CdI2-type GeI<sub>2</sub> [P-3m1] by PBE => E<sub>f</sub> -0.35 eV atom⁻¹ [experimental value: formation enthalpy -88.002 kJ/mol, or -0.30403 eV/atom (298 K)]
LaAuSb2 [P4/nmm] by r²SCAN+rVV10 => E<sub>f</sub> -0.87 eV atom⁻¹
rhombohedral KIO<sub>3</sub> [R3m] by r2SCAN => E<sub>f</sub> -0.99 eV atom⁻¹ [experimental value: KIO3 (P1): formation enthalpy -508 kJ/mol (298 K)]
monoclinic TlGaSe<sub>2</sub> by PBEsol => E<sub>f</sub> -0.53 eV atom⁻¹
Na<sub>3</sub>Sn<sub>2</sub>ClF<sub>6</sub> [R-3c] by HSE06 => E<sub>f</sub> -2.44 eV atom⁻¹
ZrSiO<sub>4</sub> [I4<sub>1</sub>/amd] by revPBE => E<sub>f</sub> -2.94 eV atom⁻¹ [experimental value: formation enthalpy -2033.4 kJ/mol (zircon, 298 K)]
Ta5Ge3 [I4/mcm] by LDA => E<sub>f</sub> -0.43 eV atom⁻¹
Cs<sub>5</sub>P<sub>5</sub>Se<sub>12</sub> [P-4] by vdW-DF3-opt2 => E<sub>f</sub> -0.62 eV atom⁻¹
full-Heusler Ni<sub>2</sub>HfSn [Fm-3m] by r²SCANh => E<sub>f</sub> -0.52 eV atom⁻¹
Mg<sub>2</sub>Cu [Fddd] by vdW-DF3-opt2 => E<sub>f</sub> -0.11 eV atom⁻¹ [experimental value: formation enthalpy -29 kJ/mol (by calorimetry)]
β-NaBH<sub>4</sub> [P4<sub>2</sub>/nmc] by optB88-vdW => E<sub>f</sub> -0.39 eV atom⁻¹ [experimental value: NaBH4 (Fm-3m): formation enthalpy -188.6 kJ/mol (298 K)]
HfAu [P4/nmm] by r²SCAN0 => E<sub>f</sub> -0.60 eV atom⁻¹
LaTi<sub>2</sub>Al<sub>20</sub> [Fd-3m] by HSEsol => E<sub>f</sub> -0.29 eV atom⁻¹
trirutile CoSb<sub>2</sub>O<sub>6</sub> by r2SCAN => E<sub>f</sub> -1.52 eV atom⁻¹
Fe3Al [Fm-3m] by optB88-vdW => E<sub>f</sub> -0.19 eV atom⁻¹ [experimental value: formation enthalpy -78 kJ/mol (assessed experimental data)]
Eu<sub>3</sub>In<sub>2</sub>P<sub>4</sub> [Pnnm] by r2SCAN => E<sub>f</sub> -1.05 eV atom⁻¹
BaHgSe<sub>2</sub> [Pmc2<sub>1</sub>] by HSE06 => E<sub>f</sub> -1.33 eV atom⁻¹
C15 HoPt<sub>2</sub> by PBE => E<sub>f</sub> -1.10 eV atom⁻¹
YAP (YAlO<sub>3</sub>) by BEEF-vdW => E<sub>f</sub> -3.35 eV atom⁻¹ [experimental value: formation enthalpy -1813.4 kJ/mol, or -3.7589 eV/atom (perovskite, 298 K)]
C14 GdRu<sub>2</sub> by PET-OMat (a learned potential that was trained on PBE), at its own relaxed structure and not DFT's => E<sub>f</sub> -0.23 eV atom⁻¹ [experimental value: formation enthalpy -65.1 kJ/mol, or -0.2249 eV/atom (powder, direct synthesis calorimetry)]
Co<sub>2</sub>MnGe [Fm-3m] by HSE06 => E<sub>f</sub> -0.19 eV atom⁻¹ [experimental value: formation enthalpy -126.4 kJ/mol (powder, 298 K, high-temperature direct synthesis calorimetry)]
CsCl-type CsBr [Pm-3m] by HSE06 => E<sub>f</sub> -1.90 eV atom⁻¹ [experimental value: formation enthalpy -395 kJ/mol (298 K)]
Pr<sub>2</sub>Te<sub>4</sub>O<sub>11</sub> [C2/c] by optB86b-vdW => E<sub>f</sub> -1.94 eV atom⁻¹
α-Ti<sub>2</sub>O<sub>3</sub> by r²SCAN+U => E<sub>f</sub> -3.13 eV atom⁻¹ [experimental value: formation enthalpy -1520.8 kJ/mol (298 K)]
parascandolaite (KMgF<sub>3</sub>) by optB88-vdW => E<sub>f</sub> -3.56 eV atom⁻¹
Sc<sub>5</sub>Pb<sub>3</sub> [P6<sub>3</sub>/mcm] by r²SCAN0 => E<sub>f</sub> -0.66 eV atom⁻¹ [experimental value: formation enthalpy -490.4 kJ/mol (high-temperature direct synthesis calorimetry)]
natrotantite (Na<sub>2</sub>Ta<sub>4</sub>O<sub>11</sub>) by rev-vdW-DF2 => E<sub>f</sub> -2.89 eV atom⁻¹
EuCdGeSe<sub>4</sub> [Ama2] by B3LYP => E<sub>f</sub> -1.02 eV atom⁻¹
antifluorite K<sub>2</sub>Te by vdW-DF-cx => E<sub>f</sub> -1.02 eV atom⁻¹
CrP<sub>4</sub> [C2/c] by HSE06+D3 => E<sub>f</sub> -0.35 eV atom⁻¹
CeSi [Pnma] by vdW-DF-cx => E<sub>f</sub> -0.63 eV atom⁻¹
chalcopyrite AgGaSe<sub>2</sub> by LDA => E<sub>f</sub> -0.39 eV atom⁻¹ [experimental value: formation enthalpy -239.4 kJ/mol (298 K, EMF)]